Benchmark for TmCuSi (P63/mmc)

Volume: calculated: r²SCAN 17.73 Å³/atom; PBE 17.99 Å³/atom | expt.: 17.69 Å³/atom (diffraction)